With PET-MAD-S 1.6 (machine-learned potential), we obtain for Cd2SeTe (P3m1, trigonal) a cell volume per atom of 32 Å³ per atom.
Calculations on RbNa7Fe2O6 (C2/m) with PBE+U yield a ΔHf of -1.5 eV atom⁻¹.
Calculations on Li6O2ClBr (P4/mmm, tetragonal) (-2% biaxial strain in the (001) plane) with DFT (LDA) (remark: without LO-TO splitting) yield a maximum zone-center phonon frequency (no LO-TO splitting) of 619 1/cm.
With optB88-vdW, we obtain for La2Se2HI (Pmm2, orthorhombic) (remark: doubtful: the gap is so narrow that the bands may be crossed or inverted) a theoretical VBM–CBM gap of 0.1 eV.
Calculations on Ge2SnSiO8 (Pmmm, orthorhombic) with DFT-PBEsol yield a cell volume per atom of 10 Å³ per atom.
With optB88-vdW, we obtain for YLuF6 (P2/m, monoclinic) an electron effective mass m* of 0.55 m0.
Calculations on CdHg3Zn2O6 (P3m1, trigonal) with SevenNet-l3i5 (machine-learned potential) yield a ΔHf of -0.7 eV atom⁻¹.
Experiment gives unstrained MgSiN2 (wurtzite-type superstructure, orthorhombic, Pna21) a band gap of 5.6 eV (powder, X-ray absorption and emission spectroscopy). With SCAN, we obtain for chalcopyrite magnesium silicon nitride (+1% uniaxial strain along [001], other dimensions held) a theoretical VBM–CBM gap of 4.0 eV.
Calculations on InGa3N3Sb (Pmm2, orthorhombic) with PET-OMat-S (machine-learned potential) yield a frequency of the lowest Γ-point optical mode (negative values denote imaginary frequencies) of 59.01 1/cm.
Calculations on Hf4NbN5 (I4/mmm) with DFT-PBEsol yield a density of electronic states g(E) within roughly 0.2 eV on either side of the Fermi level of 0.328 states/eV per atom.
With PET-MAD-S 1.6 (machine-learned potential), we obtain for NbRu11 (R32, rhombohedral) a cell volume per atom of 14 Å³ per atom.
Calculations on LiAgGa2Si2 (P-3m1, trigonal) with DFT-PBEsol yield a density of electronic states g(E) within roughly 0.2 eV on either side of the Fermi level of 0.213 states/eV per atom.
Calculations on FePtPd2Ni4 (Pmm2, orthorhombic) (+1% biaxial strain in the (010) plane) with EAM (force field) yield a strain energy of 1.171 meV per atom and an average in-plane normal stress (+ tensile, − compressive) of 1.452 GPa.
With DFT-PBEsol, we obtain for KCr3O8 (C2/m, monoclinic) (+2% uniaxial strain along [001]) a longest center-to-vertex distance in the Cr coordination polyhedron of 1.922 Å and a mean ε_trans of -0.247 %.
With GW (G₀W₀@PBE), we obtain for Pb2SnTiO6 (P4mm, tetragonal) a theoretical smallest direct gap of 3.357 eV.
When MgS (Fm-3m) at ambient pressure is measured, the volume is 17.61 Å³/atom (diffraction). With DFT-PBEsol, we obtain for MgS (P63mc) (at 12 GPa) a cell volume per atom of 19 Å³ per atom.
With SevenNet-l3i5 (machine-learned potential), we obtain for HfTa3NbC5 (I4mm, tetragonal) (-1.5% biaxial strain in the (100) plane) a cell volume per atom of 11 Å³ per atom.
Experiment gives MnSe (F-43m) a band gap of 3.4 eV (film). With HSEsol, we obtain for manganese monoselenide (P63/mmc, hexagonal) a theoretical smallest direct gap of 2.330 eV and a maximum atom-resolved spin moment of 4.330 μB.
Calculations on W2Mo (P-3m1) (+0.75% biaxial strain in the (0001) plane) with DFT-PBE yield a density of electronic states g(E) within roughly 0.2 eV on either side of the Fermi level of 0.500 states/eV per atom and a mean magnitude of the group velocity on the Fermi surface of 7.759 10⁵ m/s.
With PBE+D3, we obtain for AuAgTe4 (P2/c, monoclinic) a ΔHf of 0.0 eV atom⁻¹.
With DFT-PBEsol, we obtain for MgZnO2 (R3m, rhombohedral) (+1.2% biaxial strain in the (0001) plane) a frequency of the lowest Γ-point optical mode (negative values denote imaginary frequencies) of 119.8 1/cm, a ⟨ε∞⟩ of 3.949, a direction-averaged n(0) of 1.987 and an extraordinary minus ordinary refractive index of -0.051.
With PET-OMAD-S (machine-learned potential), we obtain for Cs2AgYBr6 (I4/mmm) a cell volume per atom of 34 Å³ per atom.
Calculations on LiCuO (Cmme, orthorhombic) with DFT-PBEsol yield an electron effective mass m* of 0.46 m0.
Calculations on BiSbSe3 (Pnma) (-3% uniaxial strain along [010], other dimensions held) with PBE+D3(BJ) yield a mean nearest-neighbour distance of 2.737 Å, a distance from antimony to the closest atom in its first coordination shell of 2.654 Å and a longest center-to-vertex distance in the Sb coordination polyhedron of 3.029 Å.
With DFT (r2SCAN), we obtain for WC-type vanadium(IV) carbide (remark: without LO-TO splitting) a maximum zone-center phonon frequency (no LO-TO splitting) of 512 1/cm.
Calculations on ZrTi3CrN5 (I4mm, tetragonal) with MACE-MPA-0 (machine-learned potential) yield a C44 of 93.34 GPa.
Calculations on YIn2N3 (C2/c, monoclinic) (-1.5% biaxial strain in the (001) plane) with DFT-PBEsol yield a theoretical VBM–CBM gap of 1.1 eV.
Calculations on YRh3C (Pm-3m, cubic) (+1.5% uniaxial strain along [111]) with DFT-PBE (remark: without LO-TO splitting) yield a maximum zone-center phonon frequency (no LO-TO splitting) of 326 1/cm.
Experimentally, unstrained SiC (3C, F-43m) has a smallest direct gap of 6.0 eV (298 K). With GW (G₀W₀@PBE), we obtain for 3C-carborundum (+0.5% biaxial strain in the (111) plane) a theoretical smallest direct gap of 5.537 eV.
With DFT-PBEsol, we obtain for chalcopyrite magnesium silicon arsenide a Debye temperature derived from elastic moduli of 319.3 K.
With HSE06@PBE, we obtain for PbSi5C4Ge2 (R3, rhombohedral) a theoretical smallest direct gap of 0.915 eV.
Calculations on Zr3TiSe8 (P-43m, cubic) with DFT-PBEsol yield a ΔHf of -1.0 eV atom⁻¹.